Simulation summary

[PET-MAD-S 1.6 (machine-learned potential)] CaSr3Pd (I4mm), keeping the BaSr3Pd lattice: G_VRH = 8.96 GPa, isotropic Young's modulus in the Voigt–Reuss–Hill (VRH) scheme = 22.91 GPa, stiffness matrix element C11 = 32.87 GPa, stiffness matrix element C12 = 11.79 GPa, stiffness matrix element C13 = 10.20 GPa, stiffness matrix element C33 = 26.23 GPa
[DFT-r2SCAN] Yb2AgAuIn4 (Amm2): calculated VBM–CBM gap = 0.00 eV
[HSE06+BSE] CsRbH2Cl4 (I422), P = 1 GPa: binding energy Eb of the lowest-energy direct exciton = 0.959 eV, EX (lowest bright state) = 5.858 eV, index of refraction at 589 nm (excitons included) = 1.769
[DFT-r2SCAN] Ta2V3W (R-3m), +2% isotropic strain within the (11-20) plane: ΔE vs. the undeformed cell = 12.85 meV/atom, mean in-plane stress (negative in compression) = 6.429 GPa
[DFT-HSE06] BaPO3 (Fm-3m): ρ_calc = 6.121 g/cc, average nearest-neighbor distance ⟨dNN⟩ = 2.000 Å, cell length a = 7.772 Å, mean bond length between the P site and its 6 nearest neighbours = 1.943 Å
[DFT (LDA)] face-centered cubic Ta: volume = 17.7 Å³/atom [experiment: Ta (P-421m): volume = 18.41 Å³/atom (diffraction)]
[DFT-r2SCAN] Mn2SeTe (P3m1), on the lattice of Cd2SeTe: magnetic moment = 2.50 μ_B/atom
[DFT-r2SCAN] Ba2YBiO2Te3 (Cm): calculated VBM–CBM gap = 2.31 eV
[DFT-PBEsol] Co4Al3Ni3 (P3m1): volume = 11.5 Å³/atom
[PET-OMat-S+D3(BJ) (machine-learned potential)] CsNa2VSe4 (I-42m): lowest ω_opt(Γ) (< 0 if imaginary) = 39.58 1/cm
[DFT-PBEsol] ScTa6Nb2 (P-3m1): volume = 18.0 Å³/atom
[DFT-PBEsol] CdSiAs2 (Ama2): volume = 24.2 Å³/atom
[DFT-HSE06] Mg2Pb5S5Se2 (Cm), under uniaxial strain of -1% in the [010] direction: calculated VBM–CBM gap = 1.00 eV
[DFT-HSE06] Cd2Sn2S3Se (R-3m): calculated minimum direct band gap = 0.817 eV
[DFT-PBEsol] ScNb2O6 (P2_1), under uniaxial strain of +2% in the [100] direction: volume = 11.8 Å³/atom
[rev-vdW-DF2] PF3 (Ama2), +0.75% isotropic strain within the (100) plane: ΔE vs. the undeformed cell = -0.310 meV/atom, mean in-plane stress (negative in compression) = 0.131 GPa
[DFT (LDA)] ordered Ge0.25Si0.75O2 (P2/m): harmonic mean of the directional hole effective masses = 1.255 m₀
[DFT-HSE06] Ce2PdPt5Al4 (Cmmm), on the lattice of Ca2PdPt5Al4: calculated VBM–CBM gap = 0.00 eV
[DFT (LDA)] LiBiO3 (R3c) (remark: doubtful: it includes the strain energy of another functional's geometry): E_form = -1.52 eV atom⁻¹
[PBEsol+DMFT] spinel Ni2GeO4: largest local d moment surviving at long times in the paramagnet = 1.874 μB, largest instantaneous d-shell magnetic moment = 1.907 μB
[r2SCAN+rVV10] Zr5Te4 (I4/m), under uniaxial strain of +3% in the [100] direction: DOS within ~0.2 eV of EF = 0.610 states/eV per atom
[r2SCAN0] KNbO3 (P4mm), sheared by +1.8% between the [110] and [001] axes: calculated VBM–CBM gap = 4.39 eV
[r2SCAN+D4] CH7N7O4 (Pc) (remark: doubtful): CBM effective mass = 6.67 m₀
[SOGGA11] 2H-ZnSe, ε = +3% along [11-20], all other strain components zero: CBM effective mass = 0.14 m₀ [experiment: unstrained ZnSe (F-43m): electron mass = 0.17 m_e]